First-principles data

crystal & space group & system & method & remark & result & measured \\
\hline
cubic PtW$_{3}$ & Pm$\bar{3}$n & - & PBEsol & - & average DOS within approximately ±0.2 eV of the Fermi level 0.869 states/eV per atom & - \\
orthorhombic NbNi$_{5}$RuW & Pmm2 & biaxially strained by -1% in the (001) plane & r2SCAN & - & longest Ni bond length in the first coordination shell 2.661 Å; perpendicular strain ε$_{⊥}$ along the (001) normal 1.235 % & - \\
monoclinic CHN$_{5}$O$_{3}$ & Cc & uniaxial strain ε = -2.4% along [001] & HSE06+D3 & doubtful: two programs disagree under rVV10 & b-axis lattice constant 9.302 Å & CHN5O3 (Cc): a = 7.995, b = 9.14, c = 6.227 Å (single crystal, 173 K, single-crystal X-ray diffraction, on the paper's own axes) \\
C4H9NO2Se & P-1 & -1% uniaxial strain along [010] & r2SCAN+D3(BJ) & doubtful & hole conductivity effective mass (directional harmonic mean) 2.667 m₀ & - \\
cubic Kr (krypton) & Im$\bar{3}$m & - & WC & - & electron effective mass 0.54 m₀ & Kr (solid, Fm-3m): electron mass 0.5 m_e (from Wannier series of methyl iodide impurity, impurity absorption spectra) \\
rhombohedral ordered Ge$_{0.8125}$Sn$_{0.1875}$ & R3m & - & r2SCAN & - & theoretical band-gap energy 0.0 eV & - \\
orthorhombic BaGa$_{2}$Ni & Cmcm & [001], [010] shear strain component = +3.38% & PET-OMat-S (machine-learned potential) & - & energy relative to the unstrained structure 1.120 meV/atom; shear stress component 0.541 GPa & - \\
monoclinic NbO$_{6}$Sr$_{2}$Ti & C2/m & - & PBEsol & - & formation energy -3.1 eV atom⁻¹ & - \\
tetragonal Cu$_{2}$HfIn$_{2}$Ni$_{2}$Ti & I$\bar{4}$ & - & BEEF-vdW & - & average DOS within approximately ±0.4 eV of the Fermi level 0.619 states/eV per atom & - \\
trigonal Hf$_{7}$N$_{4}$Ta & P3m1 & fixed TaNb$_{7}$N$_{4}$ cell & LDA & - & average DOS within approximately ±0.4 eV of the Fermi level 0.604 states/eV per atom & - \\
rhombohedral GeLiNaO$_{6}$Te & R3 & fixed NaLiTiTeO$_{6}$ cell & HSE06 & - & theoretical band-gap energy 4.7 eV & - \\
tetragonal AgAl$_{2}$CuS$_{4}$ & I$\bar{4}$2m & - & HSE06 & - & theoretical band-gap energy 2.6 eV & - \\
Ba2RuCdN & P4/mmm & - & r2SCAN+SOC & - & average volume per atom 26 Å³/atom & - \\
orthorhombic Ge$_{2}$Ni$_{4}$Si$_{2}$Ti$_{3}$ & Immm & - & PBEsol & - & formation energy -0.8 eV atom⁻¹ & - \\
trigonal Au$_{2}$CoInNi & P3m1 & - & PBEsol & - & average volume per atom 17 Å³/atom & - \\
tetragonal ordered Ta$_{0.5}$Nb$_{0.5}$S$_{4}$ & P422 & - & AM05 & - & average DOS within approximately ±0.2 eV of the Fermi level 0.219 states/eV per atom & - \\
tetragonal Fe$_{4}$NiPd$_{4}$ & I4/mmm & - & EAM (force field) & - & G$_{VRH}$ 50.22 GPa; polycrystalline Young's modulus (Hill) 137.1 GPa; C11 256.7 GPa; C12 100.8 GPa; C13 152.5 GPa; C33 199.7 GPa & - \\
monoclinic BaSe$_{4}$Sn$_{2}$Sr & P2/m & - & optB88-vdW & - & average volume per atom 31 Å³/atom & - \\
orthorhombic ordered Ba$_{0.25}$Ca$_{0.75}$Te & Cmmm & - & HSE06 & - & theoretical band-gap energy 2.3 eV & - \\
tetragonal CuGa$_{2}$PSe$_{2}$ & I$\bar{4}$m2 & - & LDA & - & formation energy -0.4 eV atom⁻¹ & - \\
Fe4MnCoPt4Ni2 & P4mm & - & HSE12s & - & magnetic moment per atom 1.9 μ_B/atom & - \\
monoclinic AsGaInN & Pm & - & r2SCAN & - & average DOS within approximately ±0.4 eV of the Fermi level 0.113 states/eV per atom & - \\
monoclinic benzene (C6H6) & P21/c & +3% biaxial strain in the (001) plane & r2SCAN+D3(BJ) & - & average volume per atom 9 Å³/atom & unstrained C6H6 (P21/c): volume 9.30 Å³/atom (298 K, diffraction) \\
orthorhombic NaSbO$_{3}$ (sodium metaantimonate) & Cmcm & uniaxial strain ε = +2% along [010] & HSE06@PBE & - & theoretical direct band gap 2.372 eV & unstrained NaSbO3 (ilmenite, R-3): band gap 3.6 eV \\
NiCu6Zn & P4/mmm & - & SevenNet-0 (machine-learned potential) & - & lowest zone-center optical phonon frequency (negative if imaginary) 83.54 cm⁻¹ & - \\
hexagonal Co$_{3}$Ni & P$\bar{6}$m2 & under biaxial strain of +1% in the (0001) plane, other dimensions fixed & LDA & - & magnetic moment per atom 1.3 μ_B/atom & - \\
tetragonal CrPd$_{6}$Ru & P4/mmm & - & HSE03 & doubtful & magnetic moment per atom 1.0 μ_B/atom & - \\
tetragonal CaN$_{2}$Ta & I4$_{1}$/amd & - & HSE12s & - & theoretical band-gap energy 0.0 eV & - \\
PdCuAsO & P4/nmm & -0.75% biaxial strain in the (001) plane & PBEsol & - & average volume per atom 16 Å³/atom & - \\
C54 titanium digermanide & Fddd & +3% strain along the [010] axis, no transverse cell relaxation & r2SCAN & - & average nearest-neighbor distance 2.623 Å; minimum distance from Ge to its nearest neighbors 2.623 Å; longest Ge bond length in the first coordination shell 3.002 Å & - \\
triclinic C$_{19}$H$_{14}$F$_{6}$N$_{2}$ & P$\bar{1}$ & under 1 GPa & LDA & - & average volume per atom 9 Å³/atom & C19H14F6N2 (P-1) at ambient pressure: volume 10.38 Å³/atom (90 K, diffraction) \\
ScCuNiGe2 & I-4m2 & - & MACE-MPA-0 (machine-learned potential) & without LO-TO splitting & top zone-centre optical mode 265 cm⁻¹ & - \\